DFT results

* rutile-type RuO2, +3% equibiaxial strain in (110): GFN1-xTB (tight binding) volume 11 Å³/atom; vs experiment: unstrained RuO2 (P42/mnm): volume = 10.45 Å³/atom (diffraction)
* TiPt5 [No. 65]: EAM (force field) volume 15 Å³/atom
* Ru2Pt3 [R-3m]: DFT-PBEsol volume 14 Å³/atom
* Mg2NiPd [Fm-3m]: MS2 volume 15 Å³/atom
* CaZn3O4 [No. 166]: DFT-r2SCAN volume 11 Å³/atom
* hexagonal La2O3, under uniaxial strain of +0.75% in the [1-100] direction: r²SCAN0 volume 16 Å³/atom; vs experiment: unstrained La2O3 (Ia-3): volume = 18.62 Å³/atom (diffraction)
* SrCdSn [P63mc]: DFT-r2SCAN volume 29 Å³/atom
* Hf2Pb [No. 140]: DFT (LDA) volume 22 Å³/atom
* ScPdNi4 [No. 216]: SG4 volume 12 Å³/atom
* Ga2Al2N3As [No. 156]: DFT (LDA) volume 13 Å³/atom
* CaGa3Al4 [No. 123]: HSE12 volume 20 Å³/atom
* Ta2V2W3 [R-3m]: r²SCAN+D3(BJ) volume 15 Å³/atom
* Au2HgSiS4 [I-42m]: DFT-HSE06 volume 22 Å³/atom
* wurtzite BP, +1% equibiaxial strain in (10-10): DFT-r2SCAN volume 12 Å³/atom; vs experiment: unstrained BP (F-43m): volume = 11.68 Å³/atom (diffraction)
* SrMgZn2 [Amm2]: DFT-PBEsol volume 24 Å³/atom
* Ti5Co [No. 123]: DFT-HSE06 volume 16 Å³/atom
* Ga2GeTe [I-42d], +2% biaxial strain in the (001) plane: PET-OMat-S (machine-learned potential) volume 28 Å³/atom
* Ga2BiAs [P-4m2]: AM05 volume 27 Å³/atom
* Sc5Au [No. 12]: r²SCAN+D3(BJ) volume 22 Å³/atom
* ZrPtGeSi [No. 31]: DFT-r2SCAN volume 17 Å³/atom
* BaPtZn2Ge [No. 107]: r²SCAN+SOC volume 21 Å³/atom
* Nb2CuGe [No. 123]: DFT-PBEsol volume 15 Å³/atom
* Al2PAs [No. 115], external pressure of 4 GPa: MS0 volume 21 Å³/atom
* Si3P4 [P63/m]: BEEF-vdW volume 22 Å³/atom